First-principles data

When a sheet of Ga6Te3Se2S is calculated with PBE0, the theoretical lowest direct bandgap is 2.487 eV.
We ran HSE06@PBE on orthorhombic HgInGaSe4 in Aem2, no. 39 (at 0.5 GPa) and found that its theoretical lowest direct bandgap is 1.131 eV.
When cubic LaAlO3 in Pm-3m, no. 221 (under uniaxial strain of -1.5% in the [111] direction) is calculated with hybrid DFT (HSE06), the theoretical lowest direct bandgap is 4.957 eV. In the lab, unstrained LaAlO3 (rhombohedral perovskite, R-3c) shows a band gap of 5.5 eV (single crystal, 300 K, VUV optical absorption).
When monoclinic TaNbSb2O10 in Pm, no. 6 ((100) plane strained biaxially by -0.75%) is calculated with DFT (PBEsol), the theoretical lowest direct bandgap is 2.251 eV.
When Mo2STe3 in Imm2 (-0.5% biaxial strain in the (010) plane) is calculated with hybrid DFT (HSE06), the theoretical lowest direct bandgap is 1.047 eV.
We ran GW (G0W0 from LDA) on tetragonal AlTaO4 in P-4m2, no. 115 and found that its theoretical lowest direct bandgap is 4.926 eV.
When cubic BaSrTi2O6 in Fm-3m, no. 225 is calculated with hybrid DFT (HSE06), the theoretical lowest direct bandgap is 3.315 eV. Experiment gives BaSrTi2O6 (alloy, Pm-3m) a smallest direct gap of 3.96 eV (film, optical transmittance).
When monoclinic Ga3AlO6 in Cm, no. 8 (under uniaxial strain of -3.6% in the [010] direction, other dimensions fixed) is calculated with HSE06@PBE, the theoretical lowest direct bandgap is 4.673 eV. As measured, Al0.5Ga1.5O3 (alloy, monoclinic beta, C2/m) has a band gap of 5.15 eV (film, XPS energy loss onset).
When cubic SrTiO3 in Pm-3m (+0.5% uniaxial strain along [001]) is calculated with r2SCAN0, the theoretical lowest direct bandgap is 4.633 eV. In the lab, unstrained SrTiO3 (cubic perovskite, Pm-3m) shows a smallest direct gap of 3.75 eV.
When trigonal Cd2ZnTe3 in P3m1, no. 156 is calculated with DFT (r2SCAN), the theoretical lowest direct bandgap is 1.187 eV.
We ran DFT (PBE) on Lu2TaNbO8 in Immm (+2.4% uniaxial strain along [001]) and found that its theoretical lowest direct bandgap is 2.349 eV.
When monoclinic Hf3ZrS8 in C2/m, no. 12 ((100) in-plane biaxial strain of +3%, no out-of-plane cell relaxation) is calculated with PBE+D3(BJ), the theoretical lowest direct bandgap is 0.996 eV.
When PbCdS2 in P3m1 (at 3 GPa) is calculated with PBE0, the theoretical lowest direct bandgap is 3.126 eV.
We ran DFT-LDA on orthorhombic Ba3B2As4 in P212121, no. 19 (at 2 GPa) and found that its theoretical lowest direct bandgap is 1.180 eV.
When cubic Na4H3F in Pm-3m, no. 221 (under uniaxial strain of -0.5% in the [110] direction) is calculated with DFT (r2SCAN), the theoretical lowest direct bandgap is 5.311 eV.
When rhombohedral BiSbSTe2 in R3m, no. 160 is calculated with DFT-LDA, the theoretical lowest direct bandgap is 0.484 eV.
When tetragonal RbGaH4 in I-4m2, no. 119 is calculated with HSE06@PBE, the theoretical lowest direct bandgap is 4.944 eV.
We ran hybrid DFT (HSE06) on monoclinic Li4Cd2SnGeS8 in Pm, no. 6 (at 0.5 GPa) and found that its theoretical lowest direct bandgap is 3.297 eV.